First-principles data

- 2H-MoSe2: PBE0 B0 26 GPa; vs experimental value: bulk modulus = 45.7 GPa (2H, high-pressure X-ray diffraction)
- C15 ZrMo2 in Fd-3m, No. 227: vdW-DF3-opt2 B0 198 GPa; vs experimental value: bulk modulus = 200.4 GPa (C15 Laves, polycrystal, sample with 5% Mo, corrected for porosity, ultrasonic pulse-echo)
- B20 FeSi: B3LYP B0 136 GPa; vs experimental value: bulk modulus = 178 GPa (X-ray diffraction in a diamond anvil cell)
- tetragonal CeVO4 in I4_1/amd, No. 141: HSEsol B0 126 GPa; vs experimental value: bulk modulus = 112 GPa (powder, high-pressure XRD)
- body-centered cubic Mo: vdW-DF2 B0 226 GPa; vs experimental value: bulk modulus = 261.2 GPa
- monoclinic Ni3Sn4 in C2/m, No. 12: PBE0 B0 118 GPa
- PbFCl-type SrClF: r2SCAN0 B0 56 GPa; vs experimental value: bulk modulus = 61 GPa
- rutile GeO2: r2SCANh B0 265 GPa; vs experimental value: bulk modulus = 259 GPa (single crystal, ultrasonics)
- huntite-type YAl3(BO3)4: revTPSS, Reuss's bound, as under hydrostatic pressure B0 185 GPa
- Ti3AlC2 in P63/mmc: revTPSS B0 167 GPa; vs experimental value: bulk modulus = 165 GPa (295 K)
- CaGeO3 perovskite in Pnma: revPBE B0 154 GPa; vs experimental value: bulk modulus = 194.6 GPa (ultrasonic interferometry with synchrotron X-rays)
- rocksalt ZrC in Fm-3m, No. 225: vdW-DF3-opt2 B0 231 GPa; vs experimental value: bulk modulus = 214.2 GPa (NaCl type (B1), 298 K, sample density 6.118 g/cm3)